Compound & Symmetry & System & Functional & Remark & Result & observed \\
\hline
ordered NiGe0.25Si0.75 & No. 146 & - & SevenNet-0 (machine-learned potential) & - & formation energy per atom -0.4 eV per atom & - \\
ordered Sn0.5Si0.5O2 & No. 65 & - & HSE06 & - & calculated direct gap Eg,dir 3.737 eV & - \\
silicon carbide & No. 156 & (10-10) biaxial strain, ε = +2.4% & PBEsol & - & strain energy Es 19.14 meV atom⁻¹; average in-plane stress (tensile positive) 12.14 GPa & - \\
MgO3Zn2 & No. 8 & (010) in-plane biaxial strain of +2%, no out-of-plane cell relaxation & rigid-ion Morse (force field) & - & strain energy Es 8.211 meV atom⁻¹; average in-plane stress (tensile positive) 5.362 GPa & - \\
zirconium disulfide & - & nanosheet & HSEsol & - & VBM depth below vacuum 7.1 eV & - \\
HfO6Pb2Sn & No. 107 & lattice parameters set to Pb2HfTiO6 values & HSE06 & - & calculated band-gap energy 3.6 eV & - \\
Ge2Te5Y2 & No. 164 & - & SCAN & - & calculated band-gap energy 0.9 eV & - \\
TlGaAlSb3 & P3m1 & - & PET-MAD-S 1.6 (machine-learned potential) & - & G_VRH 21.82 GPa; VRH Young's modulus 56.44 GPa; elastic constant C11 77.33 GPa; elastic constant C12 29.88 GPa; elastic constant C13 26.29 GPa; elastic constant C33 90.47 GPa & - \\
rock-salt strontium selenide & No. 225 & - & PBE0@PBE & - & calculated direct gap Eg,dir 4.440 eV & smallest direct gap = 4.47 eV (NaCl structure, 2 K, at X) \\
ordered Hf0.75Ti0.25O2 & No. 221 & - & PBEsol & - & harmonic average of the effective mass of holes over crystal directions 0.680 m_e & - \\
HgSSnTe & No. 25 & - & r2SCAN & - & theoretical density 7.022 g/cm^3; mean nearest-neighbour distance 2.746 Å; a-axis length 4.380 Å; unit-cell parameter b 5.566 Å; c 4.647 Å; mean Sn-site bond distance (CN = 6) 3.060 Å & - \\
MoS9W2 & No. 65 & - & PBEsol & - & a-axis length 9.032 Å; unit-cell parameter b 15.64 Å; c 4.634 Å; theoretical density 3.817 g/cm^3; mean nearest-neighbour distance 2.320 Å; d_min(W–first shell) 2.316 Å & - \\
Al6AsP5 & No. 21 & - & LDA & - & me* 0.31 m_e & - \\
ordered Ge0.5Si0.5O2 & No. 82 & (001) biaxial strain, ε = -2% & WC & - & strain energy Es 1.215 meV atom⁻¹; average in-plane stress (tensile positive) -0.645 GPa & - \\
Sr5Cl2Br8 & P4/n & - & PBEsol & - & B0 29 GPa & - \\
AlCoCu & No. 74 & under 12 GPa & PBEsol & - & d_max from Co to its first coordination shell 2.308 Å; volume strain εV -6.122 % & - \\
β-tin silicon & - & under uniaxial strain of +4.5% in the [110] direction, other dimensions fixed & PBEsol & - & mean nearest-neighbour distance 2.526 Å; d_min(Si–first shell) 2.526 Å; d_max from Si to its first coordination shell 2.648 Å & - \\
MgAg6Cl8 & Fm-3m & - & PBEsol & doubtful & mean high-frequency relative permittivity 4.708 & - \\
C6SiTi5 & No. 157 & - & LDA & - & mean atomic volume 11 Å3/atom & - \\
CaCu5-type Cu5Sr & - & - & vdW-DF-cx & doubtful & N(EF) 0.489 states/eV per atom & - \\
As2CuNiSr & No. 119 & under uniaxial strain of +3% in the [100] direction, other dimensions fixed & PBEsol & - & mean nearest-neighbour distance 2.570 Å; d_min(As–first shell) 2.393 Å; d_max from As to its first coordination shell 2.439 Å & - \\
S7SeSn2Zr2 & No. 156 & under 0.5 GPa & PBE+D3(BJ) & - & mean atomic volume 22 Å3/atom & - \\
beta-silicon nitride & - & - & PBE & - & mean atomic volume 11 Å3/atom & volume = 10.42 Å³/atom (diffraction) \\
CGa2S & No. 160 & - & r2SCAN+D3(BJ) & without LO-TO splitting & top zone-centre optical mode 664 cm-1 & - \\